First-principles data

Crystal & Symmetry & Case & Method & Remark & Result & expt. \\
\hline
BiSbSe2Te & - & sheet & DFT (PBE) & - & mean NN distance 2.901 Å; z_max − z_min of the atomic positions 7.267 Å; length of lattice vector a 4.205 Å; unit-cell parameter b 7.291 Å; avg. distance from Bi to its 6 NNs 3.067 Å; avg. distance from Sb to its 6 NNs 3.008 Å & - \\
Mo3Te4Se2 & - & isolated sheet & Stillinger-Weber (force field) & doubtful: the cell and its end members may not have kept one structure & mixing energy relative to isostructural MoTe2 and MoSe2 sheets 15.99 meV/atom & - \\
AlVC2 (11-20) surface & R3m & 8.1 Å film & PET-MAD-S 1.6+D3(BJ) (machine-learned potential) & - & surface energy 2.31 J m-2 & - \\
Ag3Al4 & I4/mmm & neutral Al vacancy (next to 4 Ag and 8 Al), 35-atom cell, Ag-rich & DFT-LDA & doubtful: it includes the strain energy of another functional's geometry & E_form 0.81 eV & - \\
InN & F-43m & (110) surface, 3.6 Å film & DFT (PBE) & - & ionization potential 5.45 eV & - \\
rock-salt TiC (001) surface & Fm-3m & 6.4 Å film & DFT (PBE) & - & work function 4.45 eV & work function = 3.8 eV ((001) face, experiment quoted from Oshima et al.) \\
Zn2SSe (10-10) surface & P63mc & 6.8 Å film & DFT (PBE) & - & mean NN distance 2.310 Å; distance between the top and bottom atomic planes of the slab 6.386 Å; shortest interatomic distance 2.271 Å & - \\
Mg3Zn2O5 (001) surface & Immm & 22.7 Å film & PBE0@PBE & - & CBM depth below vacuum 3.92 eV & - \\
Na3LiAl4O8 & C2 & neutral Al vacancy (site 1 of 3), 32-atom cell, from the pure elements & PBE+D4 & doubtful: it includes the strain energy of another functional's geometry & E_form 12.29 eV & - \\
InAlN2 & Pmn21 & - & DFT-LDA & - & incompressibility 172 GPa & - \\
MgCdSe2 (110) surface & I-42d & 12.7 Å film & DFT (PBE) & - & ionization potential 6.05 eV & - \\
In2O3 & C2/m & (100) surface, 19.3 Å film & PBE0+D3(BJ) & - & calculated min. direct gap 2.990 eV & bulk In2O3 (cubic bixbyite, Ia-3): band gap = 2.9 eV \\
PbGeSSe (100) surface & Pmn21 & 4.1 Å film & revTPSS & doubtful: it includes the strain energy of another functional's geometry & surface energy 0.20 J m-2 & - \\
HfZrO4 (100) surface & Pmmn & 5.4 Å film & r2SCAN+D3(BJ) & - & surface energy 2.15 J m-2 & - \\
Zr3HfO8 & P-4m2 & neutral O vacancy (site 1 of 4), 48-atom cell & DFT (PBEsol) & - & maximum change in position of a host atom 0.108 Å & - \\
ZrTi2N3 & P-3m1 & neutral interstitial H, 24-atom cell & DFT (PBEsol) & - & mean density of states in a window of roughly ±0.4 eV centred on EF 0.372 states/eV per atom & - \\
InAlNSb & R3m & - & PET-MAD-S 1.6 (machine-learned potential) & - & C44 23.76 GPa & - \\
TiGe2O6 & C2 & - & rigid-ion Morse (force field) & - & cell volume per atom 17.6 Å^3/atom & - \\
GeSb2Te4 & R3m & isolated sheet, 1 layer & SevenNet-l3i5 (machine-learned potential) & doubtful: it includes the strain energy of another functional's geometry & enthalpy of formation -0.11 eV per atom & - \\
LaIr2Si2 & I4/mmm & (100) surface, 6.2 Å film & DFT (PBEsol) & - & work function 4.20 eV & - \\
trigonal Te & P3121 & (0001) surface, 9.9 Å film & r2SCAN meta-GGA & doubtful: it includes the strain energy of another functional's geometry & surface energy 0.37 J m-2 & - \\
CoAuCuIn (110) surface & F-43m & 6.4 Å film & DFT-LDA & doubtful & total magnetic moment per atom 0.21 μB/atom & - \\
ZrO2 & - & slab model of the (100) surface, about 8 Å thick & MS2 & - & CBM depth below vacuum 3.53 eV & - \\
SiGe & Cm & under -2% of biaxial strain in the (11-20) plane ({110} on the underlying cubic axes) & WC & - & calculated highest occupied to lowest unoccupied eigenvalue gap 0.000 eV & - \\
NbFeCoSi & F-43m & - & DFT (PBEsol) & - & cell volume per atom 12.3 Å^3/atom & - \\
SnSiC2 & Imm2 & - & DFT (PBE) & - & mean density of states in a window of roughly ±0.4 eV centred on EF 0.329 states/eV per atom; highest zone-center phonon frequency of the computed cell 1256 1/cm & - \\
Zr4N4Cl3I & - & isolated sheet & r2SCAN+D3(BJ)-ATM & doubtful & ionization potential 6.83 eV & - \\
Mn4Si3Ge & R3 & As substituting for Si, 16.7% As & AM05 & - & mean density of states in a window of roughly ±0.4 eV centred on EF 0.858 states/eV per atom; total magnetic moment per cell 6.547 μ_B; max. atomic spin moment ms 1.169 μ_B & - \\
TaNbRu2 (110) surface & P4/mmm & 8.7 Å film & DFT (PBEsol) & - & mean density of states in a window of roughly ±0.2 eV centred on EF 0.952 states/eV per atom & - \\
Ni2GeSi (100) surface & Pmn21 & 6.7 Å film & DFT (PBE) & - & mean density of states in a window of roughly ±0.2 eV centred on EF 0.435 states/eV per atom & - \\
Cd3Se2Te & P3m1 & - & DFT (PBEsol) & - & length of lattice vector a 4.404 Å; length of lattice vector c 10.79 Å; density 5.707 g/cm^3; mean NN distance 2.663 Å; shortest interatomic distance 2.627 Å & - \\
Ba2ZrTiO6 & Fm-3m & neutral Ti vacancy, 40-atom cell, from the pure elements & DFT-LDA & - & E_form 16.53 eV & - \\